DFT results

## high-pressure clinoenstatite (MgSiO3) [C2/c], substitutional antimony impurity at the silicon site, 1 in 12
HSE06 results
theoretical width of the largest electronic gap close to E_F: 2.557 eV
theoretical E_gap (HOMO-LUMO): 1.886 eV
M_tot per cell: 1 μ_B
largest single-site spin moment (m_max): 0.360 μ_B
experimental value: undoped MgSiO3 (enstatite, Pbca): band gap = 8.8 eV (300 K, normal-incidence specular reflectance)

## rhombohedral MgCN2 [R-3m], substitutional lead impurity at the magnesium site, 25% Pb
HSE06 results
theoretical width of the largest electronic gap close to E_F: 3.257 eV
theoretical E_gap (HOMO-LUMO): 3.257 eV

## SrScCuTe3 [Cmcm], neutral Cu vacancy, 36-atom cell
r²SCAN results
theoretical width of the largest electronic gap close to E_F: 0.584 eV
theoretical E_gap (HOMO-LUMO): 0.000 eV

## monoclinic Pb2OClI [C2/m], substitutional nitrogen impurity at the oxygen site, 1 in 6
HISS results
remark: doubtful
theoretical width of the largest electronic gap close to E_F: 1.912 eV

## tetragonal MgAg2SnSe4 [I-42m], substitutional cadmium impurity at the silver site, 1 in 10
HSE06 results
theoretical width of the largest electronic gap close to E_F: 0.859 eV
theoretical E_gap (HOMO-LUMO): 0.000 eV

## tetragonal Rb2MnBr4 [I4/mmm], substitutional sulfur impurity at the bromine site (next to 1 Mn), 1 in 16
HSE06 results
theoretical width of the largest electronic gap close to E_F: 2.463 eV
theoretical E_gap (HOMO-LUMO): 1.207 eV
M_tot per cell: 1 μ_B
largest single-site spin moment (m_max): 4.627 μ_B

## orthorhombic GaAlS3 [Pnma], neutral aluminum-on-gallium antisite, 40-atom cell
evGW0@r²SCAN results
theoretical width of the largest electronic gap close to E_F: 4.463 eV
theoretical E_gap (HOMO-LUMO): 4.463 eV

## Zn4S3Te [Cm], neutral O interstitial, 32-atom cell
B3PW91 results
theoretical width of the largest electronic gap close to E_F: 2.134 eV
theoretical E_gap (HOMO-LUMO): 2.134 eV

## Ruddlesden-Popper Ba2ZrO4 [I4/mmm], substitutional cerium impurity at the zirconium site, 1 in 5
DD-RSH-CAM results
theoretical width of the largest electronic gap close to E_F: 6.025 eV
theoretical E_gap (HOMO-LUMO): 6.025 eV

## tetragonal Al5P4Sb [I-4]
SCAN+rVV10 results
theoretical width of the largest electronic gap close to E_F: 1.663 eV
theoretical E_gap (HOMO-LUMO): 1.663 eV

## monoclinic BaAg2SiSe2Te2 [C2], substitutional arsenic impurity at the selenium site, 1 in 8
HSE06 results
theoretical width of the largest electronic gap close to E_F: 1.106 eV
theoretical E_gap (HOMO-LUMO): 0.000 eV

## triclinic K3ReC4N4O2 [P-1], substitutional gallium impurity at the carbon site (site 1 of 2), 1 in 8
WC results
remark: doubtful
theoretical width of the largest electronic gap close to E_F: 1.555 eV

## monoclinic NaSr2RuO6 [P21/c], neutral oxygen vacancy (site 2 of 3), 40-atom cell
r²SCAN+rVV10 results
theoretical width of the largest electronic gap close to E_F: 0.212 eV
theoretical E_gap (HOMO-LUMO): 0.000 eV

## monoclinic Ga3Al3N5P [Cm]
HSE06 results
theoretical width of the largest electronic gap close to E_F: 0.896 eV
theoretical E_gap (HOMO-LUMO): 0.896 eV

## stannite Cu2CdSiTe4, substitutional zirconium impurity at the copper site, 1 in 8
HSE06 results
theoretical width of the largest electronic gap close to E_F: 0.734 eV
theoretical E_gap (HOMO-LUMO): 0.000 eV

## chalcopyrite ZnSiP2 [I-42d], substitutional selenium impurity at the silicon site, 1 in 8
HSEsol+SOC results
theoretical width of the largest electronic gap close to E_F: 0.513 eV
theoretical E_gap (HOMO-LUMO): 0.513 eV
experimental value: undoped ZnSiP2 (chalcopyrite, I-42d): band gap = 2.1 eV

## trigonal GeBrAt [P3m1], substitutional iodine impurity at the astatine site, 1 in 9
rVV10 results
theoretical width of the largest electronic gap close to E_F: 1.674 eV
theoretical E_gap (HOMO-LUMO): 1.674 eV

## NaCl-type CdS
r²SCAN0 results
theoretical width of the largest electronic gap close to E_F: 2.230 eV
theoretical E_gap (HOMO-LUMO): 2.230 eV
experimental value: CdS (wurtzite, P63mc): band gap = 2.45 eV

## trigonal ZrMo2O8 [P-3m1], substitutional copper impurity at the molybdenum site, 16.7% Cu
GW (G0W0 from r²SCAN) results
theoretical width of the largest electronic gap close to E_F: 2.379 eV
theoretical E_gap (HOMO-LUMO): 0.900 eV

## tetragonal In4Ga2P3As3 [P-4m2], neutral arsenic-on-indium antisite (site 1 of 2), 24-atom cell
HSEsol results
theoretical width of the largest electronic gap close to E_F: 0.511 eV
theoretical E_gap (HOMO-LUMO): 0.511 eV

## YSc5InN7 [Cm]
HSE06 results
theoretical width of the largest electronic gap close to E_F: 1.585 eV
theoretical E_gap (HOMO-LUMO): 1.585 eV

## normal spinel MgAl2O4
evGW0@r²SCAN results
theoretical width of the largest electronic gap close to E_F: 8.488 eV
theoretical E_gap (HOMO-LUMO): 8.488 eV

## hexagonal In2SeS [P63mc], neutral interstitial sulfur, 48-atom cell
LDA results
theoretical width of the largest electronic gap close to E_F: 0.467 eV
theoretical E_gap (HOMO-LUMO): 0.467 eV

## orthorhombic Bi2OS2 [Cmme]
r²SCAN+D3(BJ) results
theoretical width of the largest electronic gap close to E_F: 1.173 eV
theoretical E_gap (HOMO-LUMO): 1.173 eV
experimental value: Bi2OS2 (tetragonal layered, CeOBiS2 type, P4/nmm): band gap = 0.99 eV (powder, diffuse reflectance)